NbMo(010) (No. 65), 11.5 Å film
functional: DFT-PBE
mean nearest-neighbour distance: 2.744 Å
distance between the top and bottom atomic planes of the slab: 9.223 Å
shortest interatomic distance: 2.689 Å

Ag2TiWO6 (R3)
functional: CHGNet 0.3.0 (machine-learned potential)
mean atomic volume: 12.1 Å³/atom

PtHgSn(110) (No. 216), 4.5 Å film
functional: DFT-PBEsol
specific surface energy: 0.82 J/m²

TiO2 (Pnma), (001) surface, 13.5 Å film
functional: TPSS
electron affinity (EA): 3.81 eV
measured: TiO2 (rutile, P42/mnm): electron affinity = 4 eV (single crystal, derived from Au barrier height, assuming effective mass 9 m0, Au Schottky barrier)

C, B_C center in a sheet, 5.56% B
functional: DFT-PBE
remark: doubtful: the moment doesn't fit the electron count, so bands are partly filled on this k-mesh
net μ_spin per cell: 0.556 Bohr magnetons
highest spin magnetic moment among all atomic sites: 0.030 Bohr magnetons

CsCaBrCl2 (P4/mmm)
functional: DFT-PBE
theoretical electronic band gap: 4.92 eV

cubic Cs3AlF6(110) (No. 225), 13.0 Å film
functional: r2SCAN+rVV10
specific surface energy: 0.37 J/m²

AlN, Cd_Al center, 1 in 18
functional: DFT-PBEsol
substitution energy E_sub: 6.01 eV

NaLiSbNbO6 (No. 146)
functional: DFT-PBEsol
remark: doubtful: it includes the strain energy of another functional's geometry
excess enthalpy over a mechanical mixture of R3 Li2SbNbO6 and R3 Na2SbNbO6: 17.91 meV per atom

zinc-blende SiGe (F-43m), (110) surface, 5.9 Å film, hydrogen-capped
functional: DFT-PBEsol
VBM depth below vacuum: 4.69 eV

Hf3Se5Te (No. 146), atomically thin sheet, 2 layers
functional: HSE06@PBE
theoretical electronic band gap: 0.92 eV

WMoS4, Ga_W center in a sheet, 25% Ga
functional: TPSS
work function φ: 5.63 eV

CaHF (F-43m), (110) surface, 11.6 Å film
functional: DFT-r2SCAN
remark: doubtful: it includes the strain energy of another functional's geometry
specific surface energy: 0.66 J/m²

Sn4SeS3 (No. 6), atomically thin sheet, 2 layers
functional: rev-vdW-DF2
theoretical lowest direct band-gap energy E_dir: 0.961 eV
measured: SnS0.75Se0.25 (alloy, orthorhombic, Pnma): smallest direct gap = 1.2 eV (film, UV-Vis transmission)

FeIr3 (No. 221), neutral N_i center, 32-atom cell, Fe-rich
functional: PET-OMat-S (machine-learned potential)
defect formation enthalpy ΔH_f: 1.98 eV

ScAl2P3(11-20) (No. 187), 7.3 Å film
functional: DFT-PBEsol
average DOS within approximately ±0.2 eV of the Fermi level: 0.269 states/eV per atom

MoGeO4(010) (No. 65), 6.7 Å film
functional: DFT-r2SCAN
remark: not the ground state; doubtful: it includes the strain energy of another functional's geometry
specific surface energy: 0.97 J/m²

TaZrCu(100) (No. 107), 8.6 Å film
functional: PET-MAD-S 1.6 (machine-learned potential)
specific surface energy: 2.21 J/m²

InGaAl2S6 (Cm), (010) surface, 7.4 Å film
functional: HSE06@PBE
VBM depth below vacuum: 6.13 eV

Cs3RbPd2Bi2As2 (Amm2)
functional: DFT (LDA)
heat of formation: -0.51 eV/atom

Cd5S3Se2(100) (No. 119), 8.4 Å film
functional: Stillinger-Weber (force field)
specific surface energy: 0.85 J/m²

rutile GeO2(100), 6.7 Å film
functional: PBEsol+D3(BJ)
remark: doubtful: it includes the strain energy of another functional's geometry
specific surface energy: 1.42 J/m²

CuAl7 (No. 166), neutral V_Cu center, 32-atom cell
functional: DFT-PBE
average DOS within approximately ±0.4 eV of the Fermi level: 0.382 states/eV per atom

Ba2MnO3(001) (No. 15), 19.0 Å film
functional: DFT-PBE
remark: not the ground state
highest spin magnetic moment among all atomic sites: 3.680 Bohr magnetons

ScInAlN3 (No. 9)
functional: DFT-PBE
average distance d_avg from In to the 4 nearest atoms: 2.191 Å

AlCu2InO4(11-20) (No. 164), 4.7 Å film
functional: DFT-HSE06
VBM depth below vacuum: 5.20 eV

GeSi2N4(010) (No. 11), 4.5 Å film
functional: DFT-PBE
electron affinity (EA): 5.29 eV

HfTe2 (No. 164), atomically thin sheet, 2 layers
functional: PBE+D3(BJ)
mean nearest-neighbour distance: 2.873 Å
vertical height h between the lowest and highest atoms: 10.21 Å
average interlayer spacing: 6.610 Å

GaAlP2 (R3m)
functional: DFT-PBE
mean atomic volume: 20.9 Å³/atom

PbSnO2 (No. 99), atomically thin sheet, 2 layers
functional: rev-vdW-DF2
cleavage energy E_cl: 0.56 J/m²

In2CO(11-20) (No. 156), 5.6 Å film
functional: DFT-PBE
remark: doubtful
work function φ: 4.70 eV

GaBP2(100) (No. 115), 12.3 Å film
functional: r2SCAN+rVV10
VBM depth below vacuum: 4.90 eV